DFT results

CuHfTiAs3 in Pmm2
functional: PBEsol
ΔH_f: -0.6 eV atom⁻¹

Bi2Te2Se, two-dimensional structure, strained -0.8% along both in-plane axes
functional: PET-MAD-S 1.6 (machine-learned potential)
lowest zone-center optical phonon frequency (negative if imaginary): 33.57 cm^-1

monoclinic Pt3NiGe2Si2 in Pm, biaxial ε_∥ = +3%, (001) plane
functional: PBE
near-Fermi-level density of states (DOS, window half-width ≈ 0.2 eV): 0.260 states/eV per atom

tetragonal Cr2OSe in P-4m2, ferromagnetic configuration
functional: LDA
ΔH_f: -0.5 eV atom⁻¹

trigonal Ge2As2Te5 in P-3m1, under uniaxial strain of +1.5% in the [11-20] direction
functional: rev-vdW-DF2
average transverse strain: -0.477 %

AuF in Fm-3m
functional: LDA (VWN)
calculated bandgap energy: 0.0 eV

CrMoCN in R3m
functional: revPBE
near-Fermi-level density of states (DOS, window half-width ≈ 0.2 eV): 0.390 states/eV per atom
mean magnitude of the group velocity on the Fermi surface: 3.449 10⁵ m/s
spin polarisation near the Fermi level: -14.20 %
maximum site-projected spin moment: 1.473 Bohr magnetons

Sr2HfRuO6 in C2/m, +1% biaxial strain in the (001) plane
functional: PBE
average volume per atom: 13 Å3/atom

B2 nickel monosilicide
functional: BLYP
ΔH_f: 0.0 eV atom⁻¹
experiment: NiSi (Pnma): formation enthalpy -86.3 kJ/mol, or -0.447 eV/atom

tetragonal Hf3SnO8 in P-4m2
functional: LDA
calculated E_g^dir: 2.782 eV

Si2N2O in Cmc21, -1% biaxial strain in the (100) plane
functional: MACE-MPA-0 (machine-learned potential)
strain energy: 2.081 meV atom⁻¹
⟨σ_∥⟩ (tension positive): -2.707 GPa

orthorhombic ordered Mg0.75Zn0.25O in Cmmm, biaxial ε_∥ = -1%, (001) plane
functional: PBEsol
strain energy: 2.372 meV atom⁻¹
⟨σ_∥⟩ (tension positive): -3.778 GPa

Pt2Al3 in P63/mmc
functional: PET-OMat-S (machine-learned potential)
ΔH_f: -0.9 eV atom⁻¹
experiment: Pt2Al3 (P-3m1): formation enthalpy -475 kJ/mol, or -0.9846 eV/atom (quoted from the de Boer and Pretorius compilations)

monoclinic La2V2O9 in C2/m, fixed La2Ta2O9 cell
functional: PBEsol
calculated bandgap energy: 0.0 eV

trigonal CdTiNSb in P3m1
functional: TPSS
calculated bandgap energy: 0.5 eV

zinc-blende boron nitride
functional: GFN1-xTB (tight binding)
calculated bandgap energy: 9.8 eV
experiment: band gap 6.4 eV (zincblende, 300 K, indirect)

hexagonal Ba2AgAuBi2 in P-6m2, under uniaxial strain of -2% in the [0001] direction
functional: LDA
remark: doubtful
cell length c: 8.845 Å

cubic magnesium titanium trioxide (MgTiO3) in Pm-3m
functional: PBEsol
density ρ: 3.640 g/cm^3
avg. NN distance r_NN: 2.057 Å
cell length a: 3.799 Å
mean distance d_avg of the 12 nearest atoms from the Mg site: 2.686 Å
experiment: MgTiO3 (rhombohedral, R-3): density 3.84 g/cm³

ScCu2InO4 in P-3m1
functional: PBEsol
ΔH_f: -1.8 eV atom⁻¹

tetragonal ordered Na0.6Li0.4F in I4/mmm
functional: PBEsol
ΔH_f: -2.8 eV atom⁻¹

trigonal YAl2Ge2 in P-3m1
functional: PBEsol
near-Fermi-level density of states (DOS, window half-width ≈ 0.2 eV): 0.306 states/eV per atom

Zr2O3S in Pmm2, -2% biaxial strain in the (001) plane
functional: PBE
remark: doubtful
harmonic mean of the directional hole effective masses: 1.296 m₀

Bi2As2SeTe2S3, sheet, on the lattice of Bi2Sb2SeTe2S3
functional: PBE0@PBE
remark: doubtful
conduction band minimum below the vacuum level: 4.8 eV

AlBNAs in P-6m2
functional: PBE+D3(BJ)
remark: doubtful
harmonic mean of the directional hole effective masses: 0.222 m₀

trigonal K3ClI2 in P-3m1
functional: PBE0
calculated E_g^dir: 5.507 eV

tetragonal ordered Zr0.5Hf0.5O2 in P-4m2
functional: PBE
cell length a: 3.605 Å
cell length c: 5.255 Å
density ρ: 8.113 g/cm^3
avg. NN distance r_NN: 2.072 Å
minimum first-shell distance around Hf: 2.067 Å
first-shell Hf bond distance (max.): 2.067 Å

rhombohedral Ge2SiC in R3m, pressurized to 8 GPa
functional: MACE-MPA-0 (machine-learned potential)
average volume per atom: 14 Å3/atom

L10 NiPt in P4/mmm
functional: LDA
near-Fermi-level density of states (DOS, window half-width ≈ 0.2 eV): 1.861 states/eV per atom
mean magnitude of the group velocity on the Fermi surface: 2.921 10⁵ m/s
spin polarisation near the Fermi level: -20.36 %
maximum site-projected spin moment: 0.407 Bohr magnetons
experiment: Ni0.5Pt0.5 (alloy, Fm-3m): ordered moment 0.28 μB (for Ni, magnetic diffuse neutron scattering)

CrO3 in Ama2, -2.4% biaxial strain in the (001) plane
functional: PBE
remark: doubtful
harmonic mean of the directional hole effective masses: 2.618 m₀

tetragonal P2TaOsO8 in I-4
functional: SevenNet-0 (machine-learned potential)
remark: without LO-TO splitting
maximum zone-center phonon frequency (no LO-TO splitting): 862 cm^-1

zinc-blende tantalum(IV) carbide
functional: LAK
remark: without LO-TO splitting
maximum zone-center phonon frequency (no LO-TO splitting): 615 cm^-1

Pb2ZnS2Se in P3m1
functional: PBE
CBM effective mass: 0.27 m₀